Compound  Space group  Case  Theory  Remark  Result  experiment
PbGeCSi  P3m1  pressure: 3 GPa  LDA  -  DOS near E<sub>F</sub> (about ±0.4 eV) 0.211 states/eV per atom  -
Nb<sub>5</sub>TaN<sub>6</sub>  P-6m2  ε<sub>biax</sub> = -1.2% in the (0001) plane  GGA-PBE  -  DOS near E<sub>F</sub> (about ±0.4 eV) 0.192 states/eV per atom; energy relative to the unstrained structure 7.196 meV/atom; mean biaxial stress (tension positive) -9.011 GPa  -
W<sub>2</sub>HfN<sub>3</sub>  P2/m  -  r²SCAN  -  DOS near E<sub>F</sub> (about ±0.4 eV) 0.518 states/eV per atom  -
Fe<sub>4</sub>ZnCaO<sub>8</sub>  R3m  under uniaxial strain of -4.5% in the [1-100] direction, other dimensions fixed  GGA-PBE  doubtful: the cells may differ in a second way, such as a distortion that only some of them made, so their differences needn't come from the stated change  DOS near E<sub>F</sub> (about ±0.4 eV) 0.489 states/eV per atom; spin polarization near the Fermi level -22.24 %; largest atomic spin magnetic moment 3.567 μ_B; energy relative to the unstrained structure 15.16 meV/atom; uniaxial normal stress (compression negative) -8.695 GPa  -
Al<sub>3</sub>Ga<sub>3</sub>N<sub>5</sub>As  Cm  biaxially strained by +2% in the (001) plane, cell otherwise fixed  r²SCAN  -  DOS near E<sub>F</sub> (about ±0.4 eV) 0.037 states/eV per atom  -
WIn<sub>8</sub>SSe<sub>6</sub>  P3m1  -  r2SCAN+rVV10  -  DOS near E<sub>F</sub> (about ±0.4 eV) 0.232 states/eV per atom  -
Pb<sub>5</sub>Na  P-42<sub>1</sub>m  -  PBEsol+D3(BJ)  -  DOS near E<sub>F</sub> (about ±0.4 eV) 0.417 states/eV per atom  -
SnMn<sub>3</sub>N  R-3m  ε<sub>biax</sub> = +0.8% in the (0001) plane  optB88-vdW  -  DOS near E<sub>F</sub> (about ±0.4 eV) 0.741 states/eV per atom; largest atomic spin magnetic moment 2.555 μ_B  unstrained SnMn3N (Pm-3m): ordered moment = 2.5 μB (powder, for Mn, 250 K, neutron diffraction)